[DFT (PBEsol)] V4MoAl (space group P4/mmm), at 4 GPa: cell volume per atom = 13.4 Å3/atom
[HSE06 hybrid DFT] barium yttrium telluride (BaYTe₂) (space group P4/mmm, No. 123): density of states N(E) averaged over approximately EF ± 0.2 eV = 0.361 states/eV per atom, avg. Fermi velocity vF = 7.020 10⁵ m/s
[HSE06 hybrid DFT] Ti₂N₂O (space group C2/m, No. 12): cell volume per atom = 10.8 Å3/atom
[r2SCAN meta-GGA] PdSe₂F (space group C222₁, No. 20), uniaxial strain ∥ [100]: +3%, transverse dimensions constant: lowest zone-center optical phonon frequency (negative if imaginary) = 62.98 cm-1
[PET-OMat-S (machine-learned potential)] Al₄NAs₃ (space group Pmm2, No. 25), in the unit cell of Ga₄NAs₃ (remark: without LO-TO splitting): highest phonon wavenumber at q = 0 (without LO–TO splitting) = 584 cm-1
[DFT-LDA] intermetallic ZrAuZn₄ (space group P6/mmm, No. 191) (remark: doubtful: it includes the strain energy of another functional's geometry): ΔEf = -0.30 eV atom⁻¹
[r2SCAN50] strontium tin iodide (Sr₂SnI₆) (space group C2/m, No. 12), +3% equibiaxial strain in (001): calculated band gap Eg = 5.02 eV
[r2SCAN meta-GGA] Al₅N₃O₃ (space group Pmm2, No. 25) (remark: without LO-TO splitting): highest phonon wavenumber at q = 0 (without LO–TO splitting) = 1026 cm-1
[DFT (PBEsol)] CdBe₄S₂Se₃ (space group Imm2, No. 44): Debye temperature (elastic) = 400.6 K
[DFT (PBEsol)] ordered BaS₀.₈Se₀.₂ (space group C2/m, No. 12): speed of sound (shear waves, polycrystal) = 2.347 km s⁻¹, Debye temperature (elastic) = 243.8 K
[DFT (PBEsol)] magnesium cadmium selenide (MgCd₂Se₃) (space group Cmc2₁, No. 36): cell volume per atom = 27.4 Å3/atom
[r2SCAN meta-GGA] aluminum phosphide (AlP) (space group P4₂/mnm, No. 136): mass density = 2.247 g/cm^3, average nearest-neighbor distance ⟨dNN⟩ = 2.352 Å, lattice constant a = 6.634 Å, c lattice constant = 3.893 Å, mean distance between the phosphorus site and the 4 closest atoms = 2.369 Å; vs experiment: AlP (cubic, F-43m): density 2.4 g/cm³ (300 K)
[PET-OMat-S (machine-learned potential)] intermetallic Zr₂FeIn (space group P4/mmm, No. 123) (remark: without LO-TO splitting): highest phonon wavenumber at q = 0 (without LO–TO splitting) = 205 cm-1
[CHGNet 0.3.0 (machine-learned potential)] LiRuF6 (space group P312), +1% biaxial strain in the (11-20) plane (remark: without LO-TO splitting): highest phonon wavenumber at q = 0 (without LO–TO splitting) = 592 cm-1
[PET-OMat-S (machine-learned potential)] Cu₃AsS₄ (space group P4̄3m, No. 215), under uniaxial strain of +2% in the [110] direction: cell volume per atom = 18.8 Å3/atom; vs experiment: unstrained Cu3AsS4 (Pmn21): volume 18.27 Å³/atom (diffraction)
[DFT (PBEsol)] intermetallic LaYNiCu (space group Amm2, No. 38): lowest zone-center optical phonon frequency (negative if imaginary) = 94.29 cm-1, electron-phonon coupling parameter = 0.633, 300 K electron mean free path = 2.906 nm
[HISS] intermetallic FeCo₂Pt (space group P4/mmm, No. 123) (remark: doubtful: it relaxed to a cell whose proportions differ from the given one's by over 8%): calculated band gap Eg = 0.00 eV
[rVV10] dehydroxylated pyrophyllite (Al₂Si₄O₁₁) (space group P1̄, No. 2), +0.75% equibiaxial strain in (001): calculated band gap Eg = 3.87 eV
[TASK] intermetallic VTa₂ (space group P3̄m1, No. 164), in the unit cell of VMo₂: density of states N(E) averaged over approximately EF ± 0.2 eV = 1.195 states/eV per atom, avg. Fermi velocity vF = 3.885 10⁵ m/s
[HSE06 hybrid DFT] ordered Mg₀.₂₅Zn₀.₂₅Cd₀.₅S₀.₅Se₀.₅ (space group Pm, No. 6): harmonic average of the effective mass of holes over crystal directions = 0.418 m₀, polycrystalline shear modulus in the Voigt-Reuss-Hill approximation = 20.36 GPa, polycrystalline Young's modulus (Hill) = 54.54 GPa, ω_max(Γ) of the simulation cell = 339.8 cm-1, energy relative to the composition-weighted average of MgCd₃S₂Se₂ and MgZn₃S₂Se₂ in their Pm forms = 13.06 meV atom⁻¹, Voigt-Reuss-Hill Poisson ratio ν_VRH = 0.339
[HSE06 hybrid DFT] Zn3PdAg (space group C2/c): ΔEf = -0.31 eV atom⁻¹
[r2SCAN meta-GGA] iron copper sulfide (FeCu₄S₄) (space group I4̄2m, No. 121), uniaxial strain ∥ [001]: +3%, transverse dimensions constant: density of states N(E) averaged over approximately EF ± 0.2 eV = 0.347 states/eV per atom, spin polarization around the Fermi energy = 87.61 %, largest atomic spin magnetic moment = 3.310 Bohr magnetons, elastic strain energy = 5.259 meV atom⁻¹, uniaxial normal stress (compression negative) = 3.252 GPa
[PET-OMat-S (machine-learned potential)] intermetallic Sc₃NiAu₂ (space group P4/mmm, No. 123): polycrystalline shear modulus in the Voigt-Reuss-Hill approximation = 36.03 GPa, polycrystalline Young's modulus (Hill) = 96.88 GPa, second-order elastic constant C11 = 134.7 GPa, second-order elastic constant C12 = 84.90 GPa, second-order elastic constant C13 = 88.82 GPa, second-order elastic constant C33 = 140.9 GPa
[evGW0@r2SCAN] rubidium zirconium chloride (Rb₂ZrCl₆) (space group P3̄m1, No. 164): calculated band gap Eg = 6.73 eV